DFT results

* AgZn2InS4 (space group #82), (102) surface plane: r²SCAN surface energy per unit area 0.5 J/m²
* SrPt3O6 (space group #65): r²SCAN+rVV10 crystallographic density Dx 10.43 g/cm3, E_compound − E_competing phases 27 meV atom⁻¹, cohesion energy 4.95 eV/atom
* CuBe2GaS4 (space group #82), temperature: 300: Boltzmann equation in the hybrid HSE06 average κL at 300 K (HSE06, BTE) 15.44 W m-1 K-1, min. principal κL (300 K, BTE, HSE06) 15.12 W m-1 K-1, κL anisotropy (max/min) at 300 K from the HSE06 phonon BTE 1.03, HSE06-BTE average phonon linewidth normalized by frequency at 300 K 0.93 %, fractional contribution of the wave-like channel to κph at T = 300 K (BTE, HSE06 force constants) 0.61 %
* BaZnGaF7 (space group #14): r²SCAN0 static dielectric constant κ 9
* hexagonal YGaO3 (space group P63cm): r²SCAN+rVV10 total magnetic moment per atom 0.0 μB per atom
* TaVC2 (space group #166): GGA-PBEsol E_form -0.6 eV/atom
* MnSc2Se4 (space group #227): r²SCAN total magnetic moment per atom 0.0 μB per atom [observed: saturation moment per atom = 0.6786 μB (single crystal, in a saturating field, 0.5 K, pulsed-field magnetization to 23 T)]
* chalcopyrite copper gallium telluride: r²SCAN crystallographic density Dx 5.90 g/cm3, E_compound − E_competing phases -36 meV atom⁻¹, cohesion energy 3.16 eV/atom [observed: density = 5.95 g/cm³ (chalcopyrite, 298 K), cohesive energy = 3.239 eV per atom (heat of atomization)]